Calculated properties

At the r²SCAN level, In2WO3 (space group Cmcm) (spin-restricted) shows an atomic volume of 19.5 Å³/atom. According to HSE, RbThTiS4 (space group P4/nmm) has an atomic volume of 26.1 Å³/atom. At the r²SCAN level, A15 Nb3Ge (space group Pm-3n) (spin-restricted) shows an atomic volume of 17.1 Å³/atom. In experiments on Nb3Ge (Pm-3n), the volume is 17.25 Å³/atom (diffraction). At the r²SCAN level, Na9Ni7Al12O36 (space group Amm2) shows an atomic volume of 10.4 Å³/atom. At the r2SCAN+rVV10 level, Nb3P4 (space group C2) shows an atomic volume of 17.9 Å³/atom. According to r2SCAN+rVV10, InGaGe2Te (space group Imma) has an atomic volume of 27.9 Å³/atom. At the rev-vdW-DF2 level, Ta2S5 (space group C2/m) shows an atomic volume of 21.2 Å³/atom. At the r²SCAN level, LaRuSiO5 (space group P-1) shows an atomic volume of 12.3 Å³/atom. According to r²SCAN, CuMg2GaS4 (space group I-4) has an atomic volume of 20.6 Å³/atom. At the r2SCAN+rVV10 level, SiS3 (space group P1) (spin-restricted) shows an atomic volume of 26.2 Å³/atom. According to r2SCAN+U, Be4VO5 (space group P3m1) has an atomic volume of 7.5 Å³/atom. At the r²SCAN level, Ge2O3(TeO3) (space group P31m) shows an atomic volume of 11.1 Å³/atom. According to r²SCAN, MgTiNb2 (space group P4/nmm) has an atomic volume of 18.9 Å³/atom. According to vdW-DF-cx, GeTe (space group R3m) has an atomic volume of 28.6 Å³/atom. Experiment gives GeTe (Fm-3m) a volume of 27.16 Å³/atom (diffraction). According to r²SCAN, HfWRu (space group I4mm) has an atomic volume of 16.6 Å³/atom. At the r²SCAN level, Er2Fe14Co3 (space group P63/mmc) shows an atomic volume of 13.4 Å³/atom.